1. KAuBr3 (space group C2/m): r²SCAN+rVV10 with independent particles and HSE06's gap, where absorption reaches 1 per μm (remark: by direct transitions alone, 0.04 eV above the indirect gap) photon energy at which the absorption coefficient reaches 1 μm⁻¹ 1.05 eV
2. Nb12AlSiSb2 (space group Fm-3, cubic): linear response in r²SCAN EPC constant λ calculated with r2SCAN 1.19
3. Bi2S2IBr (space group Pmc21, orthorhombic): rev-vdW-DF2 mass per unit volume 6.54 g cm⁻³, decomposition energy ΔE_d (compound minus competing phases) 1 meV per atom
4. Cs2Sn2O3 (space group I213, cubic): r²SCAN+rVV10 mass per unit volume 5.18 g cm⁻³, decomposition energy ΔE_d (compound minus competing phases) -47 meV per atom, cohesive energy (E_coh) 4.06 eV per atom [expt.: Cs2Sn2O3 (orthorhombic, Pnma): density = 4.84 g/cm³]
5. ScBH (space group R-3m, rhombohedral): DFT (r2SCAN) net spin moment 0.00 μ_B/atom
6. BaTl2H2 (space group P-3m1, trigonal): DFT (r2SCAN) ΔE_f -0.30 eV per atom
7. MgH2 (space group I41/amd, tetragonal), (213) slab: DFT (r2SCAN) specific surface energy 0.54 J/m²
8. BaAl4 (space group I4/mmm, tetragonal): DFT (PBEsol) mass per unit volume 3.55 g cm⁻³, density of states at the Fermi level 0.26 per eV per atom [expt.: density = 3.54 g/cm³ (X-ray density)]
9. LiTi2In (space group I4/mmm, tetragonal): DFT (r2SCAN) (remark: the magnetic order is undecided) largest site-resolved magnetic moment 0.99 μ_B, saturation magnetisation μ_0M_s 0.00 T, Fermi-level spin polarization magnitude 0.0 %, lowest energy among non-FM spin configurations, referenced to FM -1 meV per magnetic atom
10. NaUO3F (space group R3m, rhombohedral): r²SCAN+rVV10 V/N 12.6 Å³ per atom
11. TiO(SeO4) (space group P21/c, monoclinic): DFT (r2SCAN) calculated lowest direct bandgap 3.68 eV
12. hexagonal YAlO3 (space group P63/mmc): DFT (r2SCAN) electronic dielectric permittivity ε_el (r2SCAN meta-GGA) 3.54 [expt.: YAlO3 (orthorhombic distorted perovskite (Pbnm), Pnma): electronic permittivity = 3.7 (single crystal, along c, 300 K, spectroscopic ellipsometry)]